According to GFN1-xTB (tight binding), a sheet of ordered WS0.5Se1.5 has a theoretical smallest direct gap of 2.080 eV.
According to B3LYP, half-Heusler ZrCoBi ([110] axis strained uniaxially by +0.75%) has a theoretical smallest direct gap of 2.833 eV.
According to mBJ, monoclinic ordered Mg0.5Cd0.25Hg0.25Te (Cm) (+1.5% (001) biaxial strain) has a theoretical smallest direct gap of 1.700 eV.
According to HSE06@PBE, monoclinic ordered Ta1.5Nb0.5O5 (Pm) (-2.4% (010) biaxial strain) has a theoretical smallest direct gap of 4.086 eV.
At the TPSS level, orthorhombic ordered TiSi0.5Ge0.5O4 (Immm) (+1% (001) biaxial strain) shows a theoretical smallest direct gap of 1.261 eV.
According to LAK, trigonal Se (P3121) has a theoretical smallest direct gap of 1.849 eV. Experimentally, it has a smallest direct gap of 1.95 eV (at an unstated temperature).
According to HSE06@PBE, orthorhombic ordered Sn0.5Si0.5O2 (Cmmm) ([001] axis strained uniaxially by -1%) has a theoretical smallest direct gap of 3.714 eV.
According to HSE06@PBE, cubic ordered AlSb0.25As0.75 (P-43m) has a theoretical smallest direct gap of 1.337 eV.